First-principles data

compound	space group	system	method	remark	result	measured
Hf3NbB2BiS	No. 156	-	r2SCAN	-	volume 17.0 Å³ per atom	-
Ta3Cu	Pm-3n	(111) surface	r2SCAN	-	work function 3.91 eV	-
Y2Co3Al9	No. 63	-	r2SCAN, from the Fermi surface	-	mean plasma frequency 2.82 eV	-
Zr3TiO4S4	No. 99	-	HSE06	-	calculated band gap 1.45 eV	-
NaPrSnSe3	P3m1	-	r2SCAN+rVV10	-	shear modulus 23 GPa; Young's modulus 58 GPa	-
ZnAlSbTe	P3m1	-	r2SCAN+rVV10	-	volume 28.7 Å³ per atom	-
La5AuTe4	No. 87	-	r2SCAN	-	bulk modulus 57 GPa	-
YZrCoNiSb2	No. 160	-	r2SCAN	-	net moment 0.00 μB per atom	-
chalcopyrite BeSiAs2	-	-	DD-RSH-CAM with spin-orbit coupling	-	calculated excess of the least direct gap over the band gap by DD-RSH-CAM 0.01 eV	-
Si2O(BO3)2	No. 8	-	HSE06	-	calculated least direct gap 7.65 eV; density 1.69 g/cm³; energy above competing phases 18 meV/atom	-
SiTeS	No. 24	temperature: 300	r2SCAN+rVV10	-	lattice thermal conductivity along c at 300 K by the Boltzmann equation in r2SCAN 4.82 W/(m K)	-
δ-GeS2	No. 142	(100)-oriented surface	r2SCAN+rVV10	-	surface energy 0.60 J/m²	-
MnNiAl2	P4/mmm	-	r2SCAN	-	largest atomic moment 3.14 μB; magnetisation 0.00 T; size of the spin polarisation at Fermi level 0.00 %; lead of parallel spins over the best other order -28 meV per magnetic atom	Ni0.5Mn0.5Al (alloy, Pm-3m): saturation moment per atom 0.385 μB (4 K, vibrating sample magnetometry)
Ba6ThO8	No. 225	temperature: 300	Boltzmann equation in the hybrid HSE06	-	mean width of the phonons, as a share of their frequency, at 300 K by the Boltzmann equation in HSE06 8.86 %	-
Na2O	No. 225	-	r2SCAN	-	electronic permittivity by r2SCAN 2.85	-
Mg4HfW2O12	R-3	(0001) surface	r2SCAN	-	surface energy 0.84 J/m²	-
YAcO3	No. 62	-	HSE06	-	calculated least direct gap 5.97 eV; calculated band gap with spin-orbit coupling 5.79 eV	-
α-MnTe	-	-	r2SCAN+rVV10	-	largest atomic moment 4.35 μB; magnetisation 0.00 T; lead of parallel spins over the best other order -163 meV per magnetic atom	ordered moment 5 μB (NiAs type, for Mn)
Nb8Re2O7	No. 123	-	r2SCAN, with independent particles	-	film's extinction coefficient k at 193 nm 2.16; film's refractive index n at 193 nm 1.57; thickness for an optical density of 3 at 193 nm 50 nm	-
Pt5Hf4SnS20	No. 12	-	r2SCAN+rVV10	-	volume 21.2 Å³ per atom	-
La6Al14Sn18Ge2Sb19	No. 164	-	r2SCAN	-	density 5.12 g/cm³; energy above competing phases 38 meV/atom; cohesive energy 3.59 eV/atom; states at Fermi level 0.10 per eV per atom	-
Ag2Zn2ThSiO4(AsO4)2	No. 15	(110)-oriented surface	r2SCAN	-	ionization potential 5.81 eV	-
1T-NbS2	-	-	rev-vdW-DF2	-	net moment 0.00 μB per atom	-
LiAlSiTe4	No. 82	-	r2SCAN	-	volume 31.4 Å³ per atom	-
LiGa6Si	No. 36	-	HSE06	-	calculated least direct gap 1.31 eV	-
MoO3	P212121	-	HSE06	-	volume 12.4 Å³ per atom	MoO3 (Pnma): volume 12.69 Å³/atom (diffraction)
Li3Mo2N4	No. 166	-	r2SCAN	-	bulk modulus 147 GPa	-
BaCu2O4	No. 128	-	the Bethe-Salpeter equation (on r2SCAN's bands)	-	binding energy of the lowest singlet exciton by the Bethe-Salpeter equation 1.603 eV; height of the lowest singlet exciton above the lowest triplet 617.7 meV; best-polarised oscillator strength of the first bright exciton 1.7 per nm³; total oscillator strength of the first bright exciton 0.57 per nm³; separation of the lowest singlet from the first that isn't dark 894 meV; height of the first bright exciton above the lowest singlet 894 meV	-
TlPb2LaSnSe4S	No. 160	-	HSE06 with spin-orbit coupling	-	band gap by HSE06 with spin-orbit coupling 0.57 eV	-
LiSrP	P63/mmc	-	r2SCAN+rVV10	without LO-TO splitting	top optical phonon 415 cm⁻¹	-
TiAuIn	F-43m	(110) surface	r2SCAN	may be polar	surface energy 1.66 J/m²	-
TlBiTe2	No. 160	temperature: 300, bands: hse06, carriers: holes, doping: 19	AMSET without the carriers' screening of phonons (r2SCAN's bands fitted to HSE06's, with spin-orbit coupling)	-	mobility of holes at 300 K by AMSET 160 cm²/(V s); mobility of holes at 300 K by AMSET along the second-best axis 200 cm²/(V s); share of polar phonons in the pure crystal's scattering of holes at 300 K 95 %; rate at which polar phonons scatter holes in the pure crystal at 300 K 46.5 per ps; mobility with 10¹⁹ holes per cm³ at 300 K by AMSET 121 cm²/(V s); conductivity with 10¹⁹ holes per cm³ at 300 K by AMSET 194 S/cm	-